C6H6BrNO (P21/c): calculated and measured properties

Volume: measured: 10.96 Å³/atom (294 K, diffraction) | calculated: r2SCAN+rVV10 10.25 Å³/atom